* monoclinic LiTl2Bi3Se6 (C2/m, monoclinic), -1.5% (010) biaxial strain: GGA-PBE cell volume per atom 28.3 Å^3/atom
* quartz (silicon(IV) oxide) (P3221, trigonal), -1% uniaxial strain parallel to [0001]: non-SCC DFTB (tight binding) cell volume per atom 12.2 Å^3/atom; vs expt.: unstrained SiO2 (P3221): volume = 12.56 Å³/atom (diffraction)
* orthorhombic Mn2Fe2PtNi3 (Amm2, orthorhombic): PET-OMat-S (machine-learned potential) cell volume per atom 12.4 Å^3/atom
* HfTiNb2N4 (P2/m), -1% uniaxial strain along [010]: GGA-PBEsol cell volume per atom 10.4 Å^3/atom